crystal, symmetry, system, lab value, functional, remark, result
InGaTe2, I222, -, -, PET-OMat-S (machine-learned potential), -, mean atomic volume 31 Å3/atom
ScB5N6, P-6m2, on the lattice of AlB5N6, -, PBE+D3(BJ), -, mean density of states in a window of roughly ±0.4 eV centred on E_F 0.095 states/eV per atom
Al₂AsSb, "P3m1, No. 156", on the lattice of Ga2AsSb, -, DFT-r2SCAN, -, theoretical bandgap energy 0.8 eV
In4GaAlP6, Pm, -, -, DFT-PBE, -, mean atomic volume 24 Å3/atom
Cd2VAsO7, C2/m, -, -, DFT (LDA), -, smallest first-neighbour distance of cadmium 2.203 Å; longest Cd–X distance (X = first-shell neighbor) 2.317 Å
cubic BaCl2, Fm-3m, +0.75% uniaxial strain along [001], unstrained BaCl2 (Fm-3m): volume = 32.95 Å³/atom (diffraction), DFT-PBE, -, mean atomic volume 33 Å3/atom
SrTiO3, Amm2, +2% biaxial strain in the (010) plane, unstrained SrTiO3 (Pm-3m): volume = 11.91 Å³/atom (diffraction), MACE-MPA-0 (machine-learned potential), -, mean atomic volume 13 Å3/atom
SbGaSe₂Te, "C2/m, No. 12", +1% biaxial strain in the (100) plane, -, r²SCAN+D3(BJ), -, theoretical bandgap energy 0.0 eV
Sb, "R3̄m, No. 166", started as P21/m, Sb (Pm-3m): volume = 31.55 Å³/atom (diffraction), PBE+D3(BJ), -, mean atomic volume 29 Å3/atom
alpha-Li₂O, -, -, band gap = 8.0 eV, DFT-r2SCAN, -, theoretical bandgap energy 5.7 eV
NiMnF₄, "Cmmm, No. 65", -2% biaxial strain in the (001) plane, -, DFT-PBEsol, -, maximum spin magnetic moment on a single atom 4.410 Bohr magnetons; strain energy per atom 4.953 meV/atom; average in-plane stress (σ_xx + σ_yy)/2 (tensile > 0) -2.955 GPa
NiRuGe₂, "P4/mmm, No. 123", on the lattice of RuNiSi2, -, DFT-PBEsol, -, (ρλ)_ab 9.518 10⁻¹⁶ Ω m²; ρ_0λ along c 14.27 10⁻¹⁶ Ω m²
SnGe₉, "Imm2, No. 44", +1.6% uniaxial strain along [001], -, DFT-r2SCAN, -, mean density of states in a window of roughly ±0.2 eV centred on E_F 0.013 states/eV per atom
GaCuAsBr, "I2₁2₁2₁, No. 24", -1.5% uniaxial strain along [100], -, DFT-PBE, doubtful, longest Cu–X distance (X = first-shell neighbor) 2.640 Å
BiFe₃Li₂O₈, "R3̄m, No. 166", -, -, DFT-r2SCAN, -, maximum spin magnetic moment on a single atom 4.140 Bohr magnetons
C, Fd-3m, -1% uniaxial strain along [110], "unstrained C (diamond, Fd-3m): band gap = 5.4 eV (300 K)", r²SCAN+D3(BJ), -, theoretical bandgap energy 4.3 eV
VO, "I4/mmm, No. 139", +5.4% shear strain between [110] and [001], -, DFT (LDA), -, magnetic moment 0.0 μB per atom
BiRbO₃, "Pm3̄m, No. 221", -, -, DFT-PBE, -, mean density of states in a window of roughly ±0.2 eV centred on E_F 0.411 states/eV per atom
ZnGeCl₆, "R3̄, No. 148", -, -, r²SCAN+D3(BJ), -, theoretical smallest direct gap 1.745 eV
SnScGeSbSe₅, "P3m1, No. 156", -2% biaxial strain in the (0001) plane, -, r²SCAN0, -, theoretical bandgap energy 1.1 eV
rock-salt TiN, -, +2% biaxial strain in the (110) plane, -, PET-OMAD-S (machine-learned potential), -, strain energy per atom 12.30 meV/atom; average in-plane stress (σ_xx + σ_yy)/2 (tensile > 0) 10.18 GPa
In₂Ge₂O₇, "Fd3̄m, No. 227", at 1.5 GPa, -, DFT-PBEsol, -, static dielectric constant 19
hexagonal diamond Si, P63/mmc, -1.2% uniaxial strain along [1-100], unstrained Si (phase not stated): smallest direct gap = 3.4 eV (4 K), SCC-DFTB (tight binding), -, theoretical smallest direct gap 1.240 eV
GeSiO₄, "I4₁/amd, No. 141", -, -, DFT-r2SCAN, -, directionally averaged hole effective mass (harmonic mean) 1.520 m_0